DFT (PBEsol) gives orthorhombic Ga1 Hf2 Zn3 (No. 25) a polycrystalline longitudinal elastic wave velocity v<sub>l</sub> of 4.755 km/s, a polycrystalline transverse sound velocity of 2.826 km/s and an elastic Debye temperature θ<sub>D</sub> of 367.8 K.
hybrid DFT (HSE06) predicts that ilmenite-type ZnSnO3 (R-3) (+1.2% uniaxial strain along [0001]) has a min. optical phonon freq. at Γ (imag. as negative) of 111.5 cm⁻¹.
DFT (r2SCAN) gives orthorhombic Ca2 Ir3 La2 Ru1 Sn4 (No. 42) an Ir–neighbour distance averaged over the 4 closest atoms of 2.713 Å.
DFT (LDA) predicts that Sc2N (P-3m1) (on the lattice of Sc2O) has a calculated E<sub>gap</sub> of 0.00 eV.
RPA@r2SCAN gives orthorhombic Cu1 Ni2 Ta1 (No. 47) a heat of formation of -0.11 eV atom⁻¹.
DFT (r2SCAN) gives tetragonal Bi<sub>2</sub>O<sub>2</sub>Se (bismuth oxyselenide) (No. 139) (at 5 GPa) a compression modulus of 110 GPa.
hybrid DFT (HSE06) predicts that orthorhombic C1 Si11 (No. 25) has a calculated min. direct gap of 0.390 eV.
DFT (PBEsol) predicts that orthorhombic Ba2 Hf1 P4 Rh2 Ti1 (No. 21) has a volume of 20.6 A^3/atom.
PET-OMat-S (machine-learned potential) gives cubic Ba2 O6 Sn1 Ti1 (No. 225) a volume of 13.9 A^3/atom.
PET-OMAD-S (machine-learned potential) predicts that AgGaSnS4 (I-4) (remark: without LO-TO splitting) has a highest optical phonon frequency at Γ of 344 cm⁻¹.
DFT (r2SCAN) predicts that rhombohedral Al2 In3 P2 Sb3 (No. 160) (+1.5% biaxial strain in the (0001) plane) has a volume of 29.6 A^3/atom.
hybrid DFT (HSE06) gives tetragonal B1 Hf1 In1 Ti2 (No. 123) a c<sub>33</sub> of 334.5 GPa, a c<sub>44</sub> of 83.18 GPa, a Poisson's ratio (Voigt–Reuss–Hill average) of 0.195, a polycrystalline longitudinal elastic wave velocity v<sub>l</sub> of 5.965 km/s, a polycrystalline transverse sound velocity of 3.672 km/s and an elastic Debye temperature θ<sub>D</sub> of 468.4 K.
DFT (PBEsol) predicts that tetragonal Ag2 Ru1 Zr1 (No. 123) has a heat of formation of -0.14 eV atom⁻¹.
MACE-MPA-0 (machine-learned potential) predicts that NaGaO2 (R-3m) has a volume of 12.7 A^3/atom. Measurements on NaGaO2 (Pna21) find a volume of 13.12 Å³/atom (diffraction).
OFR2 gives rock-salt gallium monotelluride a density of states within about 0.2 eV of the Fermi energy of 0.391 states/eV per atom and an average Fermi velocity of 11.49 10⁵ m/s.
hybrid DFT (HSE06) predicts that orthorhombic As2 Ga5 P1 Sb2 (No. 44) has a calculated E<sub>gap</sub> of 0.93 eV.
DFT (r2SCAN) gives CsVCl6 (F-43m) a min. optical phonon freq. at Γ (imag. as negative) of 42.18 cm⁻¹.
DD-PBE0 predicts that tetragonal Cd1 S1 Te2 Zn2 (No. 119) has a calculated min. direct gap of 1.639 eV.
PET-OMat-S (machine-learned potential) predicts that tetragonal Ag1 Ni1 P1 (No. 139) has a shear modulus (VRH average) of 11.68 GPa, a VRH-averaged elastic modulus E of 33.84 GPa, a c<sub>11</sub> of 158.2 GPa, a c<sub>12</sub> of 66.18 GPa, a c<sub>13</sub> of 95.05 GPa and a c<sub>33</sub> of 173.5 GPa.
DFT (r2SCAN) gives tetragonal Rh1 Ti2 (No. 139) (-3.6% biaxial strain in the (001) plane, other dimensions held) a min. optical phonon freq. at Γ (imag. as negative) of 200.6 cm⁻¹.
DFT (PBEsol) gives AgBC4P3N (R3m) an average ε<sub>∞</sub> of 3.563, a long-wavelength refractive index n<sub>∞</sub> averaged over polarisation directions of 1.888 and a n<sub>e</sub> − n<sub>o</sub> of -0.233.
DFT (r2SCAN) gives Mg4ZrSnO8 (P2/m) a static k value of 13.4.
DFT (LDA) gives MnSn (P6/mmm) a volume of 17.3 A^3/atom.
hybrid DFT (HSE06) predicts that hexagonal Co1 Hf1 P1 (No. 187) has a compression modulus of 207 GPa.
r2SCAN+D3(BJ) predicts that monoclinic Li1 O8 (No. 8) (at 3 GPa) has a volume of 9.4 A^3/atom.
rVV10 gives tetragonal Fe1 Mn1 S2 (No. 115) (remark: doubtful) a compression modulus of 32 GPa.
DFT (r2SCAN) predicts that cubic Hf1 Ti1 V4 (No. 216) has a density of states within about 0.2 eV of the Fermi energy of 2.489 states/eV per atom.
hybrid DFT (HSE06) gives monoclinic As2 Bi1 Cd2 Sb1 Sn2 (No. 5) (at 0.5 GPa) (remark: doubtful: the gap is so narrow that the bands may be crossed or inverted) a calculated min. direct gap of 0.137 eV.
SevenNet-0 (machine-learned potential) predicts that hexagonal Cu3 Sr1 Zn2 (No. 191) (remark: without LO-TO splitting) has a highest optical phonon frequency at Γ of 210 cm⁻¹.
HISS+SOC gives tetragonal Au1 H5 Rb2 (No. 107) (+2.4% biaxial strain in the (001) plane) a calculated min. direct gap of 2.941 eV, an energy difference ΔE with respect to the unstrained lattice of 1.575 meV/atom and a mean in-plane stress σ<sub>∥</sub> (positive = tensile) of 0.520 GPa.
GFN1-xTB (tight binding) predicts that orthorhombic As4 Ga5 Sb1 (No. 44) has a min. optical phonon freq. at Γ (imag. as negative) of 35.00 cm⁻¹.
DFT (PBEsol) gives hexagonal Hf1 Zr2 (No. 187) an e-ph resistivity at 300 K (I ∥ ab) of 42.03 uOhm cm and a 300 K electron mean free path of 3.146 nm.